Calculated properties

PtAg15 (No. 187) by PET-OMAD-S (machine-learned potential) -> lowest optical phonon at the zone centre (negative if imaginary) 55.11 cm⁻¹
AlP (aluminium phosphide) (No. 194) by HSE06 hybrid DFT -> lowest optical phonon at the zone centre (negative if imaginary) -300.9 cm⁻¹
Ti4MoSi3 (No. 65) by PET-OMAD-S (machine-learned potential) -> lowest optical phonon at the zone centre (negative if imaginary) 90.91 cm⁻¹
rorisite (CaFCl) by DFT (PBEsol) -> lowest optical phonon at the zone centre (negative if imaginary) 139.4 cm⁻¹
V2Mn (No. 164) by PET-OMat-S (machine-learned potential) -> lowest optical phonon at the zone centre (negative if imaginary) 232.3 cm⁻¹
Sc2Ni9Ga (No. 123) by MACE-MPA-0 (machine-learned potential) -> lowest optical phonon at the zone centre (negative if imaginary) 93.26 cm⁻¹
Ba2SnO4 (dibarium stannate) (No. 70) by rigid-ion Morse (force field) -> lowest optical phonon at the zone centre (negative if imaginary) 26.34 cm⁻¹
Co7Au2 (No. 162) by SevenNet-l3i5 (machine-learned potential) -> lowest optical phonon at the zone centre (negative if imaginary) -49.84 cm⁻¹
UFe2Si2 (I4/mmm), +1.5% biaxial strain in the (001) plane by DFT (PBEsol) -> lowest optical phonon at the zone centre (negative if imaginary) 97.35 cm⁻¹
Pb2MoO4 (No. 139) by PET-MAD-S 1.6 (machine-learned potential) -> lowest optical phonon at the zone centre (negative if imaginary) -87.69 cm⁻¹
Cu2Cd2SSe3 (No. 65) by PET-MAD-S 1.6 (machine-learned potential) -> lowest optical phonon at the zone centre (negative if imaginary) -182.1 cm⁻¹
C8H6Se2 (No. 14) by r2SCAN+D3(BJ) -> lowest optical phonon at the zone centre (negative if imaginary) 33.92 cm⁻¹
Y6FeAs2 (No. 189) by DFT-LDA -> lowest optical phonon at the zone centre (negative if imaginary) 50.51 cm⁻¹
Mo4AuGeC2 (P-6m2) by r2SCAN meta-GGA -> lowest optical phonon at the zone centre (negative if imaginary) 58.72 cm⁻¹
CO2 (P42/mnm), at 4 GPa by PBEsol+D3(BJ) -> lowest optical phonon at the zone centre (negative if imaginary) 143.5 cm⁻¹
CrAl12 (Im-3) by SevenNet-l3i5 (machine-learned potential) -> lowest optical phonon at the zone centre (negative if imaginary) 143.5 cm⁻¹
AgCuCoSn (Pmmm), +3% shear strain between [010] and [100] by optB88-vdW -> lowest optical phonon at the zone centre (negative if imaginary) 57.03 cm⁻¹
ZnPtO3 (No. 65) by MACE-MPA-0 (machine-learned potential) -> lowest optical phonon at the zone centre (negative if imaginary) 89.87 cm⁻¹
Au8Zn2Al (C2/m) by DFT (PBEsol) -> lowest optical phonon at the zone centre (negative if imaginary) 24.07 cm⁻¹
BaAg2SiSe4 (No. 121) by PET-MAD-S 1.6 (machine-learned potential) -> lowest optical phonon at the zone centre (negative if imaginary) 26.12 cm⁻¹
KTaN2 (No. 227) by DFT (PBEsol) -> lowest optical phonon at the zone centre (negative if imaginary) -176.3 cm⁻¹, mean electronic relative permittivity 5.873, long-wavelength refractive index (mean over directions) 2.423, birefringence (extraordinary less ordinary index) 0.000
C6H4BCl3N2Se (C2/m), at 3 GPa by r2SCAN+D3(BJ) -> lowest optical phonon at the zone centre (negative if imaginary) 68.54 cm⁻¹
Na4GaCl5 (No. 12) by PET-OMat-S (machine-learned potential) -> lowest optical phonon at the zone centre (negative if imaginary) 54.52 cm⁻¹
GeO2 (germanium oxide) (No. 14) by DFT (PBEsol) -> lowest optical phonon at the zone centre (negative if imaginary) -70.14 cm⁻¹, mean electronic relative permittivity 3.117, long-wavelength refractive index (mean over directions) 1.766 [lab value: GeO2 (P42/mnm): electronic permittivity = 4.4 (along c); GeO2 (quartz, P3121): refractive index = 1.735]
V2Se3 (No. 163) by PET-OMat-S (machine-learned potential) -> lowest optical phonon at the zone centre (negative if imaginary) -106.0 cm⁻¹
Ti4WCo (No. 65) by EAM (force field) -> lowest optical phonon at the zone centre (negative if imaginary) 61.25 cm⁻¹
Y2CoPt (No. 123) by SevenNet-l3i5 (machine-learned potential) -> lowest optical phonon at the zone centre (negative if imaginary) 68.14 cm⁻¹
Au2CdGeSe2Te2 (No. 42) by SevenNet-0 (machine-learned potential) -> lowest optical phonon at the zone centre (negative if imaginary) 11.77 cm⁻¹
PbFI, two-dimensional (2D) nanosheet, -1% in-plane uniaxial strain perpendicular to the shortest lattice vector by SevenNet-0 (machine-learned potential) -> lowest optical phonon at the zone centre (negative if imaginary) 32.51 cm⁻¹
C16H10O4S10 (P-1), at 1 GPa by r2SCAN+D3(BJ) -> lowest optical phonon at the zone centre (negative if imaginary) 32.51 cm⁻¹
WNi2Ga (P4/mmm) by DFT (PBEsol) -> lowest optical phonon at the zone centre (negative if imaginary) 126.6 cm⁻¹
YSc2Si4 (Immm) by HSE06 hybrid DFT -> lowest optical phonon at the zone centre (negative if imaginary) 119.0 cm⁻¹